Simulation summary

compound & space group & system & experiment & theory & remark & calculated Eg (direct) [eV] \\
\hline
Magnéli phase tetravanadium heptoxide & - & - & band gap 0.15 eV & HSEsol & - & 1.99 \\
CdEuGeSe4 & Ama2, orthorhombic & at the r2SCAN+rVV10 geometry & band gap 2.25 eV & r²SCANh & - & 0.92 \\
In2Na2GeSe6 & Cc, monoclinic & at the r2SCAN+rVV10 geometry & band gap 2.47 eV (powder, UV-vis-NIR diffuse reflectance) & evGW0 & - & 3.20 \\
NaH3Se2O6 & P21/c & on the r2SCAN structure & optical gap 4.95 eV (α, single crystal, 293 K, optical absorption edge) & r²SCANh & - & 5.73 \\
hexagonal lanthanum oxysulfide & P-3m1, trigonal & - & - & HSE06 hybrid DFT & - & 4.42 \\
MoBr3 (molybdenum tribromide) & Pmmn, orthorhombic & - & - & vdW-DF3-opt2 & - & 1.14 \\
InHg7S6Cl5 & P-1, triclinic & at the r2SCAN+rVV10 geometry & - & CAM-B3LYP & - & 5.19 \\
half-Heusler ZrCoSb & F-43m & - & - & B3LYP & - & 2.88 \\
Li2PbGeS4 & I-42m & on the r2SCAN structure & - & an optimally tuned hybrid with spin-orbit coupling & - & 2.49 \\
KBH4 & P42/nmc & - & - & HSE06 hybrid DFT & - & 7.42 \\
enargite-type copper thiophosphate & - & r2SCAN-optimized structure & - & an optimally tuned hybrid with spin-orbit coupling & - & 2.44 \\
chalcopyrite AgGaSe2 & I-42d & - & band gap 1.8 eV (chalcopyrite, 298 K, direct) & r2SCAN meta-GGA & - & 0.82 \\
SmAlO3 & Pnma & - & - & vdW-DF3-opt2 & 4f levels left out & 4.71 \\
Cd3Cs2Te4 & Ibam, orthorhombic & at the r2SCAN+rVV10 geometry & band gap 2.45 eV (direct) & LC-ωPBE & - & 6.87 \\
GaMo4S8 & F-43m & on the r2SCAN structure & - & LC-ωPBE & - & 5.70 \\
zinc-blende magnesium sulfide & - & r2SCAN-optimized structure & - & HISS & - & 5.09 \\
α-tungsten hexachloride & - & - & - & r²SCAN+D4 & - & 1.98 \\
vacancy-ordered double perovskite Cs2SnBr6 & Fm-3m & on the r2SCAN+rVV10 structure & - & HSE06 hybrid DFT & - & 2.36 \\
NaFeO2 (sodium ferrite) & Pna21, orthorhombic & - & - & r²SCAN+rVV10 & - & 2.67 \\
orthorhombic bixbyite manganese sesquioxide & - & - & Mn2O3 (ζ, perovskite, P-1): band gap 0.45 eV (direct) & r²SCAN+D4 & - & 0.53 \\
sulvanite Cu3NbSe4 & P-43m & - & smallest direct gap 2.45 eV (powder, optical absorption) & BLYP & - & 1.77 \\
Hg3Bi2S2Cl8 & C2/m, monoclinic & at the r2SCAN+rVV10 geometry & band gap 3.26 eV (optical measurement) & G0W0 from r²SCAN & - & 4.75 \\
InGdBa2Se5 & Cmc21, orthorhombic & at the r2SCAN+rVV10 geometry & band gap 2.24 eV (diffuse reflectance) & LC-ωPBE & - & 6.63 \\
Ta2K3AsSe11 & Cc, monoclinic & - & - & PBE0 & - & 2.79 \\